Computed values

Q: What does r2SCAN give for RhO2 [P42/mnm]?
A: The formation energy is -1.0 eV per atom.
As measured, RhO2 (P42/mnm) has a formation enthalpy of -244.9 kJ/mol (powder, 298.15 K, solid-state EMF cell).

Q: What does r2SCAN+rVV10 give for Cu5S4 [I-42m, #121]?
A: The formation energy is -0.3 eV per atom.

Q: What does r2SCAN give for Mg9Ag11In4 [Cmmm, #65]?
A: The formation energy is -0.1 eV per atom.

Q: What does r2SCAN give for Th2Co6B [Fm-3m]?
A: The formation energy is -0.1 eV per atom.

Q: What does r2SCAN+rVV10 give for MnFeAl [P-3m1, #164] (spin-restricted)?
A: The formation energy is 0.2 eV per atom.

Task: estimate the r2SCAN result for Y4AlN3 [P63/mmc].
Answer: formation energy -1.5 eV per atom

Q: What does r2SCAN give for MgMnO3 [R-3]?
A: The formation energy is -2.5 eV per atom.

Q: What does r2SCAN+U give for orthorhombic GdCrO3?
A: The formation energy is -3.2 eV per atom.